trigonal MgZn5Se4Te2 (space group P31m, no. 157) by r2SCAN+D3(BJ) → hole effective mass (harmonic mean over directions) 0.329 mₑ
double perovskite Ba2ErBiO6, on the lattice of Ba2ErSbO6 by PBEsol → average nearest-neighbor distance 2.251 Å, mean distance d_avg of the 6 nearest atoms from the Bi site 2.066 Å
L10 VPt, -2% uniaxial strain along [001] by PET-OMat-S (machine-learned potential) → volume per atom 14.1 Å3/atom; vs lab value: unstrained VPt (P4/mmm): volume = 14.08 Å³/atom (diffraction)
rhombohedral MgPt3O8 (space group R-3m, no. 166) by BEEF-vdW → ΔH_f -0.76 eV/atom
monoclinic InAl4Sb2P3 (space group Cm, no. 8) by r2SCAN → mass per unit volume 3.756 g cm⁻³, average nearest-neighbor distance 2.445 Å, lattice parameter a 13.69 Å, cell length b 4.126 Å, lattice constant c 10.04 Å, angle β between the conventional lattice vectors a and c 119.3 °
tetragonal Zr2PbAsTe2 (space group P-4m2, no. 115) by r2SCAN+rVV10+SOC → ΔH_f -0.79 eV/atom
Cs2Cd2SPo2 (space group C2/m), +1% uniaxial strain along [001] by LDA → uniaxial stress (+ tensile, − compressive) 0.140 GPa
monoclinic RbSnInBr4Cl2 (space group C2, no. 5), -2.4% biaxial strain in the (001) plane by r2SCAN+D3(BJ) → strain-induced change in total energy 3.152 meV/atom, average in-plane stress (σ_xx + σ_yy)/2 (tensile > 0) -0.562 GPa
tetragonal NiZn2Si (space group I-4m2, no. 119) by r2SCAN → ΔH_f -0.02 eV/atom
hexagonal ScAl3O6 (space group P-6m2, no. 187) by SevenNet-l3i5 (machine-learned potential) → single-crystal elastic constant C44 77.79 GPa, Hill-averaged Poisson ratio 0.406, v_L (polycrystal) 8.480 km s⁻¹, transverse elastic wave velocity in the polycrystal 3.373 km s⁻¹, θ_D from the mean sound velocity 521.1 K
CdMg4S2Se3 (space group R3m) by r2SCAN-L → ΔH_f -1.31 eV/atom
monoclinic Au2Ag8InSb (space group C2/m, no. 12) by r2SCAN (remark: doubtful: the k-mesh, or the interpolation on it, may be too coarse) → lattice parameter a 8.314 Å, cell length b 8.247 Å, lattice constant c 6.731 Å
cubic CdAg5 (space group F-43m, no. 216) by PBEsol+SOC → density of electronic states g(E) within roughly 0.2 eV on either side of the Fermi level 0.354 states/eV per atom
monoclinic CsRbAl2S4 (space group C2, no. 5) by PET-OMAD-S (machine-learned potential) → volume per atom 29.0 Å3/atom
monoclinic Ti3Ge5As (space group C2, no. 5) by PET-MAD-S 1.6 (machine-learned potential) → volume per atom 15.9 Å3/atom
LiVCoAl (space group F-43m), +1.2% biaxial strain in the (001) plane by PET-OMat-S (machine-learned potential) → volume per atom 12.2 Å3/atom
tetragonal ScTiPt2 (space group P4/mmm, no. 123) by PET-OMat-S (machine-learned potential) → ΔH_f -1.01 eV/atom
orthorhombic YWO4 (space group Cmmm, no. 65), -2% biaxial strain in the (001) plane by HSE06 → density of electronic states g(E) within roughly 0.2 eV on either side of the Fermi level 0.360 states/eV per atom, strain-induced change in total energy 8.332 meV/atom, average in-plane stress (σ_xx + σ_yy)/2 (tensile > 0) -5.053 GPa
orthorhombic Fe3GaGe2 (space group Cmmm, no. 65) by HSE06 → total magnetic moment per atom 1.26 μB per atom
tetragonal Rb2CdF4 (space group I4/mmm, no. 139), +1.6% biaxial strain in the (001) plane, other dimensions held by r2SCAN+D3(BJ)-ATM → lowest optical-branch frequency at the BZ center (negative for an imaginary mode) 52.11 cm⁻¹, average electronic part of the relative permittivity 2.139, n_avg (long-wavelength limit, mean over directions) 1.463, birefringence (n_e − n_o) -0.002
ZrPd2Au (space group I4/mmm) by MACE-MPA-0 (machine-learned potential) → VRH shear modulus G 73.75 GPa, E_VRH 194.7 GPa, single-crystal elastic constant C11 237.9 GPa, single-crystal elastic constant C12 148.1 GPa, single-crystal elastic constant C13 148.8 GPa, single-crystal elastic constant C33 254.5 GPa
KAuF6 (space group R-3) by vdW-DF-C09 → lowest optical-branch frequency at the BZ center (negative for an imaginary mode) 102.8 cm⁻¹
orthorhombic InGa3PSbAs2 (space group Pmm2, no. 25) by PET-MAD-S 1.6 (machine-learned potential) → VRH shear modulus G 35.23 GPa, E_VRH 88.31 GPa, largest normal-mode wavenumber at the simulation cell's Brillouin-zone center 342.6 cm⁻¹, energy relative to the composition-weighted average of InGa3PAs3 and InGa3PSb3 in their Pmm2 forms -0.221 meV/atom, Hill-averaged Poisson ratio 0.253, empirically estimated Vickers hardness 5.320 GPa
tetragonal Ag3PS4 (silver thiophosphate) (space group I-42m, no. 121) by BEEF-vdW → effective mass of electrons 0.21 mₑ
hcp cobalt, +1.5% shear strain between [1-100] and [0001] by PBEsol+DMFT → largest lasting magnetic moment of any d shell in the paramagnetic regime 0.634 Bohr magnetons, max. d-shell μ_inst 1.582 Bohr magnetons, effective mass enhancement 1.989
Ga4BAs5 (space group R3m) by PBE0 → calculated VBM–CBM gap 1.30 eV
orthorhombic V2Co3Ni (space group Cmmm, no. 65), at 5 GPa by r2SCAN → volume per atom 10.7 Å3/atom
Sc2Te (space group I4/mmm), -1.5% biaxial strain in the (001) plane by r2SCAN+SOC → density of electronic states g(E) within roughly 0.2 eV on either side of the Fermi level 0.849 states/eV per atom, strain-induced change in total energy 4.617 meV/atom, average in-plane stress (σ_xx + σ_yy)/2 (tensile > 0) -2.206 GPa
YZrAg4 (space group Cmmm) by r2SCAN → ΔH_f -0.17 eV/atom
monoclinic Hg2MgSTe2 (space group Cm, no. 8) by PET-MAD-S 1.6 (machine-learned potential) → volume per atom 31.4 Å3/atom
hexagonal Ta4Rh3 (space group P6/mmm, no. 191) by r2SCAN → ΔH_f -0.41 eV/atom
rhombohedral As2S2Te (space group R3m, no. 160) by r2SCAN+rVV10 → ΔH_f -0.09 eV/atom